DFT results

Q: What does r2SCAN+U give for Ba3In2PuO9 (barium indium plutonium oxide) (P-3m1)?
A: The average volume per atom is 15 Å3/atom.

Task: estimate the r2SCAN+rVV10 shifted to the HSE06 gap result for GaOBr (Pca21).
Answer: direct absorption edge (α = 1 μm⁻¹) 3.51 eV, calculated excess of the optical onset over the energy gap 0.20 eV, direct absorption edge (α = 10 μm⁻¹) 5.46 eV, optical absorption coefficient for vertical transitions at a wavelength of 589 nm 0.00 per μm and ideal solar cell efficiency for a 0.5 μm thick absorber with direct absorption only 1.4 %

Q: What does r²SCAN give for C15 GdAl2?
A: The average Bader volume of Gd is 19.6 Å^3 and the average Bader volume of Al is 20.9 Å^3.

Q: What does r²SCAN give for the Ta-Ru compound Ta5Ru (C2/m)?
A: The d_NN(Ta–Ru) is 2.77 Å and the nearest-neighbour Ta–Ta distance is 2.80 Å.

Q: What does r²SCAN give for antimony-121 Mössbauer spectra of CaAu6Sb2 (calcium gold antimonide) (C2/m)?
A: The Sb Mössbauer isomer shift with respect to InSb is -1.36 mm/s, the Sb quadrupole interaction eQV_zz is -3.74 mm/s, the V_zz at the Sb nucleus is 8.53 ×10²¹ V/m² and the EFG asymmetry parameter η at the Sb site is 0.80.

Q: What does r²SCAN give for In2AlN3 (indium aluminum nitride) (Cmc21)?
A: The conduction-band density-of-states effective mass is 0.16 m_0, the effective density of states for electrons at T = 300 K is 1.6e+18 cm⁻³, the energy of the next conduction band above the lowest one is 2.63 eV, the effective mass of a hole (m*_h) is 1.8 m_0, the DOS effective mass m*_DOS (holes) is 2.5 m_0 and the effective valence band density of states (300 K) is 9.7e+19 cm⁻³.

Q: What does r²SCAN give for La21Mn8C12Sb7 (Fm-3m)?
A: The formation enthalpy is -0.7 eV/atom.

Q: What does r²SCAN give for Fe5Ni6Cu (Cmmm)?
A: The saturation magnetization is 1.64 T and the spin polarization at E_F is -55 %.

Q: What does r²SCAN give for Cu2SeF (C2/m)?
A: The resistivity–mean free path product along the worst axis is 76.5 ×10⁻¹⁶ Ω m².

Task: estimate the r2SCAN+rVV10 result for Na2(NH3)3BC3N3 (Cmc21).
Answer: average Bader volume of Na 8.8 Å^3, average Bader volume of B 5.6 Å^3, average Bader volume of C 13.2 Å^3, average Bader volume of N 20.8 Å^3 and average Bader volume of H 4.4 Å^3

Q: What does r2SCAN+rVV10 give for Sr2GaSbP (P21/m)?
A: The V_zz at the Ga nucleus is -5.96 ×10²¹ V/m², the EFG asymmetry parameter η at the Ga site is 0.04, the Ga NQCC (absolute value) is 24.6 MHz, the highest NQR transition frequency for Ga is 12.3 MHz, the V_zz at the Sb nucleus is -15.7 ×10²¹ V/m² and the EFG asymmetry parameter η at the Sb site is 0.88.

Q: What does r²SCAN give for Mg5NiPt4 (P4/mmm)?
A: The D(E_F) is 0.22 per eV per atom.

Q: What does r2SCAN shifted to the HSE06 gap give for KBiO2 (potassium bismuth oxide) (C2/c)?
A: The calculated excess of the optical onset over the energy gap is 0.83 eV, the direct absorption edge (α = 10 μm⁻¹) is 4.14 eV, the optical absorption coefficient for vertical transitions at a wavelength of 589 nm is 0.00 per μm and the ideal solar cell efficiency for a 0.5 μm thick absorber with direct absorption only is 2.4 %.

Task: estimate the r2SCAN+rVV10 result for C4H4N4O8 (P-1).
Answer: average volume per atom 10 Å3/atom
Experiment gives it a volume of 10.70 Å³/atom (diffraction).

Q: What does r²SCAN give for SrBiO3 (C2/m)?
A: The second-order elastic constant C11 is 198 GPa, the second-order elastic constant C12 is 63.7 GPa, the second-order elastic constant C13 is 100 GPa, the second-order elastic constant C22 is 190 GPa, the second-order elastic constant C23 is 94.8 GPa and the second-order elastic constant C33 is 201 GPa.

Task: estimate the r2SCAN+rVV10 result for Ag2BiGeS4 (Pmn21) (remark: elastically unstable).
Answer: mass density 5.60 g/cm^3

Task: estimate the r²SCAN result for AgCrS2 (silver chromium sulfide) (R-3m).
Answer: bulk/shear modulus ratio 3.59, longitudinal sound velocity v_L 4.72 km/s, shear-wave speed c_s 2.13 km/s, mean acoustic wave velocity 2.40 km/s, Debye temperature θ_D 265 K and minimum lattice thermal conductivity 0.69 W/mK

Q: What does r²SCAN give for BaAu2GaGe (P4/nmm)?
A: The absorptive part of the interband relative permittivity at 0.5 eV is 49, the absorptive part of the interband relative permittivity at 0.75 eV is 29, the absorptive part of the interband relative permittivity at 1 eV is 25, the absorptive part of the interband relative permittivity at 1.25 eV is 20, the absorptive part of the interband relative permittivity at 1.5 eV is 18 and the absorptive part of the interband relative permittivity at 2 eV is 18.

Q: What does r2SCAN+rVV10 give for C11H8F7N2O3PS (Pc)?
A: The electron effective mass is 26.00 m_0.

Task: estimate the r²SCAN result for Y2TiPt3Si4 (P-4m2).
Answer: bare intraband plasma frequency ħω_p 3.27 eV, lowest bare plasma energy over all polarisations 1.12 eV, lowest bulk plasmon energy 17.84 eV, plasmonic FOM (−Re ε/Im ε) at 633 nm 0.03, solar-weighted absorptance of an optically thick sample 46 % and fraction of daylight transmitted by a 10-nm-thick film 27 %

Q: What does HSE06 give for Sr2MgMoN4 (strontium magnesium molybdenum nitride) (Pmmn)?
A: The calculated minimum vertical gap between the valence and conduction bands is 2.64 eV and the calculated band gap with SOC is 2.58 eV.

Task: estimate the r2SCAN shifted to the HSE06 gap result for ZnIn2S4 (zinc indium sulfide) (P-42m).
Answer: refractive index for 589 nm light polarised normal to the c axis 2.48 and c-axis refractive index at 589 nm 2.51
In the lab, ZnIn2S4 (R3m) shows a refractive index of 2.5 (single crystal, at 480 nm, interference fringes at 10 micrometre wavelength).

Q: What does r2SCAN+rVV10 give for TlSbP2S6 (P21)?
A: The V_zz at the Tl nucleus is -2.82 ×10²¹ V/m², the EFG asymmetry parameter η at the Tl site is 0.72, the V_zz at the Sb nucleus is -14.3 ×10²¹ V/m², the EFG asymmetry parameter η at the Sb site is 0.16, the Sb NQCC (absolute value) is 187 MHz and the highest NQR transition frequency for Sb is 55.9 MHz.

Q: What does r²SCAN give for LaIr2B2 (Fddd)?
A: The V_zz at the La nucleus is 11.0 ×10²¹ V/m², the EFG asymmetry parameter η at the La site is 0.53, the La NQCC (absolute value) is 54.8 MHz, the highest NQR transition frequency for La is 11.4 MHz, the V_zz at the B nucleus is 1.14 ×10²¹ V/m² and the EFG asymmetry parameter η at the B site is 0.95.

Q: What does r2SCAN+rVV10 give for Sr2Ag2BiAs (strontium silver bismuth arsenide) (P-6m2)?
A: The optical dielectric constant (real part, 633 nm) is 19 and the absorptive part ε_2 of the complex permittivity for 633 nm light is 7.4.

Q: What does r²SCAN give for TiPdAl2 (P4/mmm)?
A: The average volume per atom is 15 Å3/atom.

Task: estimate the r2SCAN+U result for CuPtF6 (Cc).
Answer: V_zz at the Cu nucleus 27.9 ×10²¹ V/m², EFG asymmetry parameter η at the Cu site 0.44, Cu NQCC (absolute value) 149 MHz and highest NQR transition frequency for Cu 76.6 MHz

Q: What does r²SCAN give for the Y-In-Ga compound Y12InGa6 (Im-3)?
A: The optical dielectric constant (real part, 633 nm) is -1.0 and the absorptive part ε_2 of the complex permittivity for 633 nm light is 24.

Task: estimate the r2SCAN with spin–orbit coupling result for GaSbO4 (I41md).
Answer: spin splitting of the valence band 0.00 meV and SOC-induced conduction-band spin splitting 0.00 meV

Q: What does r2SCAN+rVV10 give for K2NpSbSe4 (P2/m)?
A: The conduction-band density-of-states effective mass is 0.39 m_0, the effective density of states for electrons at T = 300 K is 6.2e+18 cm⁻³, the splitting between the lowest CB and the next like-spin CB is 0.82 eV, the absolute energy difference between the majority- and minority-spin conduction band edges is 0.02 eV, the effective mass of a hole (m*_h) is 0.92 m_0 and the DOS effective mass m*_DOS (holes) is 2.3 m_0.

Task: estimate the r²SCAN result for BaCu(PO4)F (P212121).
Answer: electron effective mass 21.00 m_0

Q: What does r²SCAN give for CoGeSe (P21)?
A: The number of electrons in occupied 4p states per Se atom is 4.3 and the selenium 4p band centre (filled states only, valence band top at zero) is -4.13 eV.